rVV10 gives HfPtS$_2$Se$_2$ in C2/m a calculated electronic band gap of 0.00 eV.
Measurements on unstrained CaIn2O4 (orthorhombic, Pnma) find a band gap of 3.88 eV (powder, diffuse reflectance). HSE06 gives calcium indium oxide (CaIn$_2$O$_4$) in Cmcm (ε$_{biax}$ = +1.5% in the (100) plane, all other strains zero) a calculated electronic band gap of 3.04 eV.
HSE06 predicts that Cu$_2$TlAlOSe$_3$ in P1 has a calculated electronic band gap of 0.62 eV.
HSE06 predicts that YCuZnAl in R3m (on the lattice of CaCuZnAl) has a calculated electronic band gap of 0.00 eV.
evGW0@r²SCAN gives ditin trioxide (Sn$_2$O$_3$) in C2/m a calculated electronic band gap of 2.58 eV.
HSE06 predicts that Cd$_2$BeSSe$_2$ in P3m1 has a calculated electronic band gap of 2.01 eV.
In the lab, ZnGeAs2 (chalcopyrite, I-42d) shows a band gap of 1.15 eV (300 K). HSE06 gives ZnGeAs2 in Pna21 a calculated electronic band gap of 1.12 eV.
M08-HX gives potassium cyanide (KCN) in Cc a calculated electronic band gap of 9.33 eV.
HSE06 predicts that CdSiN$_2$ in I$\bar{4}$2d (ε$_{biax}$ = -2.25% in the (001) plane, all other strains zero) has a calculated electronic band gap of 3.30 eV.
HSE06 gives BaBiAsO$_6$ in P312 a calculated electronic band gap of 3.19 eV.
PBEsol predicts that BaRhAu$_2$ in R$\bar{3}$m (in the BaRhCu$_2$ lattice) has a calculated electronic band gap of 0.00 eV.
HSE06 gives InGa$_3$AlN$_5$ in R3m (ε$_{biax}$ = +1.6% in the (0001) plane, all other strains zero) a calculated electronic band gap of 1.91 eV.
mBEEF gives Ti3Ge in Pm-3n (on the lattice of Ti3Sn) a calculated electronic band gap of 0.00 eV.
TPSSh predicts that double perovskite Ba$_2$ScNbO$_6$ has a calculated electronic band gap of 3.76 eV.
DD-RSH-CAM+SOC gives BiSbIn$_2$O$_6$ in Pmn2$_1$ (ε_[001] = -1%, uniaxial) a calculated electronic band gap of 3.59 eV.
When unstrained YCuO2 (phase not stated) is measured, the optical gap is 3.5 eV. r²SCAN predicts that hexagonal delafossite YCuO$_2$ ((0001)-plane biaxial strain: +0.5%) has a calculated electronic band gap of 2.95 eV.
TM gives MgTaRh2 in P4/mmm a calculated electronic band gap of 0.00 eV.
EV93 predicts that B2PAs in I-42d (-4.5% uniaxial strain along [110], other dimensions held) has a calculated electronic band gap of 0.96 eV.
Measurements on BN (P63/mmc) find a band gap of 6.4 eV (hexagonal, approximate). QSGW predicts that h-boron nitride (remark: doubtful: the step to a band edge, which was taken from another method's bands, may not hold here) has a calculated electronic band gap of 6.85 eV.
In the lab, SrO (NaCl type, Fm-3m) shows a band gap of 6.0 eV (approximate). HSE06 gives strontium monoxide (SrO) in P6$_3$mc a calculated electronic band gap of 3.91 eV.
HSE06 predicts that Rb$_2$LiScF$_6$ in Fm$\bar{3}$m has a calculated electronic band gap of 9.39 eV.
GW (G0W0@r²SCAN) gives Ca2AuP in R3m a calculated electronic band gap of 0.96 eV.
In the lab, unstrained LaScO3 (Pnma) shows a band gap of 6.0 eV (onset of optical conductivity). evGW0@PBEsol gives orthorhombic LaScO3 in Pnma (+1.6% biaxial strain in the (001) plane, other dimensions held) a calculated electronic band gap of 7.17 eV.
AM05+U+SOC predicts that Rb$_2$MnCl$_4$Br$_2$ in I4/mmm has a calculated electronic band gap of 0.21 eV.